AlGa$_2$BSb$_4$ (P3m1, No. 156) | PET-OMat-S (machine-learned potential) (remark: without LO-TO splitting) | maximum zone-center phonon frequency (no LO-TO splitting): 500 cm-1
VTi$_2$WC$_4$ (R3m, No. 160) | MACE-MPA-0 (machine-learned potential) (remark: without LO-TO splitting) | maximum zone-center phonon frequency (no LO-TO splitting): 705 cm-1
BeHg$_3$SeTe$_3$ (Pmm2, No. 25) | DFT-HSE06 (remark: without LO-TO splitting) | maximum zone-center phonon frequency (no LO-TO splitting): 447 cm-1
Hg$_4$ZnBeSe$_4$Te$_2$ (Cm, No. 8), under an applied pressure of 4 GPa | DFT-r2SCAN (remark: without LO-TO splitting) | maximum zone-center phonon frequency (no LO-TO splitting): 469 cm-1
SnTi$_2$Hf (Pmmm, No. 47) | DFT-PBEsol (remark: without LO-TO splitting) | maximum zone-center phonon frequency (no LO-TO splitting): 229 cm-1
Nb5Ag (Cmmm), +3% uniaxial strain along [100] | DFT-PBEsol (remark: without LO-TO splitting) | maximum zone-center phonon frequency (no LO-TO splitting): 231 cm-1
Ti2Pd3 (C2/m) | DFT-PBEsol (remark: without LO-TO splitting) | maximum zone-center phonon frequency (no LO-TO splitting): 255 cm-1
Zr$_3$SSe$_3$Te$_2$ (P3m1, No. 156) | r2SCAN+D3(BJ) (remark: without LO-TO splitting) | maximum zone-center phonon frequency (no LO-TO splitting): 299 cm-1
CoAg2Cu (P4/mmm) | DFT-HSE06 (remark: without LO-TO splitting) | maximum zone-center phonon frequency (no LO-TO splitting): 193 cm-1
Cu$_3$Ba$_2$S$_5$ (Cmmm, No. 65) | DFT-r2SCAN (remark: without LO-TO splitting) | maximum zone-center phonon frequency (no LO-TO splitting): 350 cm-1
ScAlN2 (R3m) | DFT-PBEsol (remark: without LO-TO splitting) | maximum zone-center phonon frequency (no LO-TO splitting): 687 cm-1
VRuCoSi3 (R3m), +2% biaxial strain in the (0001) plane, other dimensions held | DFT-r2SCAN (remark: without LO-TO splitting) | maximum zone-center phonon frequency (no LO-TO splitting): 349 cm-1
Al$_4$Cu$_3$Ag (Cmmm, No. 65) | DFT-HSE06 (remark: without LO-TO splitting) | maximum zone-center phonon frequency (no LO-TO splitting): 292 cm-1
ordered PbS$_{0.25}$Se$_{0.5}$Te$_{0.25}$ (P4/mmm, No. 123), +1% (001) biaxial strain | DFT (LDA) (remark: without LO-TO splitting) | maximum zone-center phonon frequency (no LO-TO splitting): 188 cm-1
iron telluride (P6$_3$/mmc, No. 194), with the lattice vectors of PdTe | CHGNet 0.3.0 (machine-learned potential) (remark: without LO-TO splitting) | maximum zone-center phonon frequency (no LO-TO splitting): 108 cm-1
ordered ZnS$_{0.25}$Te$_{0.75}$ (Cm, No. 8) | DFT-PBEsol (remark: without LO-TO splitting) | maximum zone-center phonon frequency (no LO-TO splitting): 294 cm-1
Y2MnFe3Al4C2 (Fmmm) | DFT-HSE06 (remark: without LO-TO splitting) | maximum zone-center phonon frequency (no LO-TO splitting): 707 cm-1
Mg2Si (Fm-3m) | DFT (LDA) (remark: without LO-TO splitting) | maximum zone-center phonon frequency (no LO-TO splitting): 293 cm-1; vs measured: highest zone-centre phonon 267 cm⁻¹ (at 300 K)
HfAg$_2$LiNaS$_4$ (P-42m, No. 111), (001) biaxial strain, ε$_∥$ = +2%, ε$_⊥$ = 0 | DFT-r2SCAN (remark: without LO-TO splitting) | maximum zone-center phonon frequency (no LO-TO splitting): 428 cm-1
La3SbBiAs (C2/c), at 2 GPa | DFT-PBEsol (remark: without LO-TO splitting) | maximum zone-center phonon frequency (no LO-TO splitting): 157 cm-1
Na2BaO2 (P-3m1) | vdW-DF-cx (remark: without LO-TO splitting) | maximum zone-center phonon frequency (no LO-TO splitting): 378 cm-1
PdSrSi (P6$_3$/mmc, No. 194) | optPBE-vdW (remark: without LO-TO splitting) | maximum zone-center phonon frequency (no LO-TO splitting): 284 cm-1
Al$_6$ZrTi$_2$ (P6/mmm, No. 191) | PET-OMat-S (machine-learned potential) (remark: without LO-TO splitting) | maximum zone-center phonon frequency (no LO-TO splitting): 433 cm-1
BNbO$_4$ (F-43m, No. 216) | r2SCAN+D3(BJ)-ATM (remark: without LO-TO splitting) | maximum zone-center phonon frequency (no LO-TO splitting): 1139 cm-1
Mg3Pt3Ge (R-3m) | PET-MAD-S 1.6 (machine-learned potential) (remark: without LO-TO splitting) | maximum zone-center phonon frequency (no LO-TO splitting): 347 cm-1
KBaSF (P4/nmm) | PET-MAD-S 1.6 (machine-learned potential) (remark: without LO-TO splitting) | maximum zone-center phonon frequency (no LO-TO splitting): 302 cm-1
Ga$_3$Zr$_4$Si$_5$ (Cm, No. 8) | PET-OMat-S (machine-learned potential) (remark: without LO-TO splitting) | maximum zone-center phonon frequency (no LO-TO splitting): 343 cm-1
Ca3AuSn2 (P4/mmm) | SevenNet-l3i5 (machine-learned potential) (remark: without LO-TO splitting) | maximum zone-center phonon frequency (no LO-TO splitting): 165 cm-1
MoTi$_4$ZrN$_6$ (P3m1, No. 156) | PET-OMAD-S (machine-learned potential) (remark: without LO-TO splitting) | maximum zone-center phonon frequency (no LO-TO splitting): 607 cm-1
PtBa$_3$O$_4$ (I4/mmm, No. 139), +1% (001) biaxial strain | DFT-PBEsol (remark: without LO-TO splitting) | maximum zone-center phonon frequency (no LO-TO splitting): 601 cm-1
ordered Cd$_{0.2}$Hg$_{0.6}$Zn$_{0.2}$Se (Imm2, No. 44), under an applied pressure of 2 GPa | DFT-r2SCAN (remark: without LO-TO splitting) | maximum zone-center phonon frequency (no LO-TO splitting): 210 cm-1
Ga$_2$CuPd (Fm-3m, No. 225) | DFT-PBEsol (remark: without LO-TO splitting) | maximum zone-center phonon frequency (no LO-TO splitting): 164 cm-1